Calculated properties

Within EAM (force field), fcc platinum is found to have a volume of 15.7 Å3/atom. Measurements on it find a volume of 15.09 Å³/atom (diffraction).
rock-salt YSe (Fm-3m) was studied in PBEsol, where its volume equals 23.0 Å3/atom. Measurements on YSe (Fm-3m) find a volume of 23.19 Å³/atom (diffraction).
rhombohedral germanium telluride (biaxially strained by +2% in the (0001) plane) was studied in r2SCAN, where its volume equals 28.5 Å3/atom. Experiment gives unstrained GeTe (Fm-3m) a volume of 27.16 Å³/atom (diffraction).
PtZrGe (F-43m) (biaxially strained by +1% in the (111) plane) was studied in PBEsol, where its volume equals 19.4 Å3/atom. In experiments on unstrained PtZrGe (Pnma), the volume is 16.91 Å³/atom (295 K, diffraction).
chalcopyrite lithium gallium telluride (I-42d) was studied in PBEsol, where its volume equals 29.4 Å3/atom.
Within PBEsol, Ti<sub>2</sub>ZrC<sub>3</sub> (P-3m1) is found to have a volume of 10.9 Å3/atom.
Within PBE, tantalum nitride (P-62m) is found to have a volume of 11.6 Å3/atom. Measurements on TaN (P-62m) find a volume of 11.34 Å³/atom (diffraction).
Within WC, TiSiC<sub>2</sub> (R3m) (biaxially strained by -1% in the (0001) plane) is found to have a volume of 11.5 Å3/atom.
Within GFN1-xTB (tight binding), ZB gallium arsenide (biaxially strained by -3% in the (111) plane) is found to have a volume of 23.1 Å3/atom. When unstrained GaAs (F-43m) is measured, the volume is 22.59 Å³/atom (diffraction).
rock-salt cadmium oxide was studied in PBE, where its volume equals 13.5 Å3/atom. Measurements on it find a volume of 12.94 Å³/atom (diffraction).
Within vdW-DF, WC-type molybdenum phosphide is found to have a volume of 15.2 Å3/atom. In experiments on it, the volume is 14.35 Å³/atom (diffraction).
α-Ti (P63/mmc) (at 4.5 GPa) was studied in CHGNet 0.3.0 (machine-learned potential), where its volume equals 16.6 Å3/atom. Measurements on Ti (P63/mmc) at ambient pressure find a volume of 17.66 Å³/atom (diffraction).
InB<sub>2</sub>N<sub>2</sub>P (I-4m2) was studied in AM05, where its volume equals 10.6 Å3/atom.
nickel monoboride (Pnma) was studied in LDA, where its volume equals 7.7 Å3/atom. Experimentally, NiB (Cmcm) has a volume of 8.02 Å³/atom (diffraction).
Zr<sub>3</sub>NbN<sub>4</sub> (P-6m2) was studied in LDA, where its volume equals 11.2 Å3/atom.
rock-salt strontium sulfide was studied in r2SCAN, where its volume equals 27.7 Å3/atom. Measurements on it find a volume of 27.27 Å³/atom (diffraction).
rock-salt rubidium fluoride was studied in LDA, where its volume equals 20.4 Å3/atom. In the lab, it shows a volume of 22.43 Å³/atom (diffraction).
Within PBEsol+D3, rutile SnO2 (P42/mnm) (-3% biaxial strain in the (001) plane) is found to have a volume of 12.0 Å3/atom. In the lab, unstrained SnO2 (P42/mnm) shows a volume of 11.91 Å³/atom (diffraction).
4H-Ag (P63/mmc) was studied in PBEsol, where its volume equals 16.7 Å3/atom. When Ag (P63/mmc) is measured, the volume is 18.04 Å³/atom (diffraction).
CaPb3Te4 (Pm-3m) was studied in PBEsol, where its volume equals 33.1 Å3/atom.
Within PBE, SrGaSiH (P3m1) is found to have a volume of 19.2 Å3/atom. When it is measured, the volume is 19.00 Å³/atom (diffraction).
CrB-type CaSi (Cmcm) (at 6 GPa) was studied in PBE, where its volume equals 21.7 Å3/atom. Experiment gives CaSi (Cmcm) at ambient pressure a volume of 24.22 Å³/atom (diffraction).
Within LDA, ordered Mg<sub>0.5</sub>Zn<sub>0.5</sub>Se (P3m1) is found to have a volume of 23.4 Å3/atom.
Within SCAN, alpha-potassium bifluoride is found to have a volume of 13.0 Å3/atom. As measured, KHF2 (I4/mcm) has a volume of 13.68 Å³/atom (diffraction).